Calculations on C15 YRh2 with B3LYP yield a length of lattice vector a of 7.575 Å. Experiment gives YRh2 (Fd-3m) a = 7.459 Å (diffraction).
With rev-vdW-DF2, we obtain for claudetite (As2O3) a length of lattice vector a of 4.545 Å, a b of 12.940 Å, a c lattice constant of 6.788 Å and an interaxial angle β of 127.15 degrees. Measurements on As2O3 (P21/c) find a = 4.546, b = 13.001 Å (X-ray diffraction, on the paper's own axes).
Calculations on C15 TaV2 [Fd-3m] with OFR2 yield a length of lattice vector a of 7.070 Å. In the lab, it shows a = 7.16 Å (diffraction).
Calculations on perovskite KNiF3 with rVV10 yield a length of lattice vector a of 4.037 Å. When it is measured, a = 4.002 Å (perovskite, 78 K, cubic or pseudocubic cell).
Calculations on trigonal Zn3In2S6 [P3m1] with PBE+D3 yield a length of lattice vector a of 3.863 Å and a c lattice constant of 18.154 Å. Experiment gives Zn3In2S6 (P3m1) a = 3.87, c = 18.9 Å (X-ray diffraction).
Calculations on bismuthinite (Bi2S3) [Pnma] with DFT-r2SCAN yield a length of lattice vector a of 11.647 Å and a c lattice constant of 11.178 Å. When it is measured, a = 11.345, b = 3.994, c = 11.193 Å (diffraction, on the paper's own axes).
Calculations on KClO4 [Pnma] with RPBE yield a length of lattice vector a of 9.631 Å, a b of 5.969 Å and a c lattice constant of 7.750 Å. Experiment gives it a = 8.82 Å (oP24, on the paper's own axes).
With revPBE, we obtain for B2 ScPd a length of lattice vector a of 3.339 Å. Experiment gives it a = 3.283 Å (CsCl type).